Computed values

Formula & Symmetry & Case & Theory & Formation energy per atom [eV per atom] & expt. \\
\hline
PbAgSF & P63mc & - & r2SCAN+rVV10 & -1.04 & - \\
PbYCl5 & P212121 & - & r2SCAN+rVV10 & -2.16 & - \\
Ba2Mg14Cd3 & R-3m & - & r2SCAN & -0.14 & - \\
NbTbO4 & C2/c & - & r2SCAN & -3.48 & - \\
KSbS3 & C2/c & - & r2SCAN+rVV10 & -0.56 & - \\
AlMg2LiF8 & P312 & - & r2SCAN & -3.73 & - \\
Ru2SrAs2 & I4/mmm & - & r2SCAN & -0.77 & - \\
AlRuSc & Cmcm & - & r2SCAN & -0.65 & - \\
Ru2BaO6 & F222 & - & r2SCAN & -1.60 & - \\
Rh3LiB & Pm-3m & - & r2SCAN & -0.14 & - \\
Co2NbLi & Fm-3m & - & r2SCAN & 0.06 & - \\
Co3FeHf2Si4 & P-4m2 & - & r2SCAN & -0.63 & - \\
NiCoO2 & P4/mmm & - & r2SCAN+U & -1.22 & - \\
ordered CoSeBr0.5Cl0.5 & Pmm2 & - & r2SCAN+rVV10 & -0.49 & - \\
AgCsBrCl2 & I4/mmm & - & r2SCAN+rVV10 & -1.30 & - \\
C3PN3 & R3m & - & r2SCAN+D4 & 0.65 & - \\
PtU3P3 & R3m & - & r2SCAN & -1.23 & - \\
AgTlSe & P-62m & - & PBE & -0.17 & AgTlSe (Pnma): formation enthalpy -74.3 kJ/mol (298 K, EMF) \\
CdHg2Tl2Te4 & Cc & - & r2SCAN+rVV10 & -0.29 & - \\
CuLiSe & P4/nmm & - & HSE06 & -0.83 & - \\
TcN & P63/mmc & - & r2SCAN & 0.01 & - \\
Mn2Ni2SiSb & I-42d & - & r2SCAN & -0.32 & - \\
FeBO3 & P6322 & - & r2SCAN & -2.05 & - \\
Mn3Li2S4 & I-42m & - & PBE & -0.90 & - \\
double perovskite BiYBa2O6 & Fm-3m & - & r2SCAN & -2.67 & - \\
VLiN2 & Pna21 & - & r2SCAN & -1.02 & - \\
Au3Cs3P2 & R-3m & - & r2SCAN & -0.62 & - \\
FeCsF4 & P-62m & - & r2SCAN & -2.83 & - \\
ZnBe2P2 & Ibam & ISPIN = 1 & r2SCAN+rVV10 & -0.25 & - \\
PaCu & Pm-3m & - & r2SCAN & 0.26 & - \\
Cr2KSi2O8 & C2/m & - & r2SCAN & -2.55 & - \\
TlOsSc2 & Fm-3m & - & r2SCAN & -0.30 & - \\